Within AM05, RhSi (P2$_{1}$/c) is found to have a mean atomic volume of 12.8 Å3/atom. Experiment gives RhSi (P21/c) a volume of 13.04 Å³/atom (diffraction).
Pb4(BO3)2(SO4) (P21/c) was studied in DFT-HSE06, where its mean atomic volume equals 15.1 Å3/atom. As measured, it has a volume of 14.55 Å³/atom (294 K, diffraction).
Within r²SCAN+D3, thio-LISICON Li$_{4}$GeS$_{4}$ is found to have a mean atomic volume of 18.1 Å3/atom. In the lab, Li4GeS4 (Pnma) shows a volume of 18.59 Å³/atom (diffraction).
Cu3Mg(OH)6Cl2 (P-3m1) was studied in optB88-vdW, where its mean atomic volume equals 10.9 Å3/atom. As measured, it has a volume of 10.88 Å³/atom (293 K, diffraction).
Within BEEF-vdW, La2MgTiO6 (P21/c) is found to have a mean atomic volume of 12.6 Å3/atom. Experimentally, it has a volume of 12.10 Å³/atom (diffraction).
Within DFT-HSE06, black orthorhombic CsPbI$_{3}$ is found to have a mean atomic volume of 49.7 Å3/atom. Experimentally, it has a volume of 44.39 Å³/atom (293 K, diffraction).
wurtzite GaN was studied in HSE06+D3, where its mean atomic volume equals 11.1 Å3/atom. Experimentally, it has a volume of 11.52 Å³/atom (diffraction).
clathrate-I Ba$_{4}$Cu$_{3}$Ge$_{20}$ was studied in r²SCAN0, where its mean atomic volume equals 22.4 Å3/atom. When Ba4Cu3Ge20 (Pm-3n) is measured, the volume is 22.53 Å³/atom (diffraction).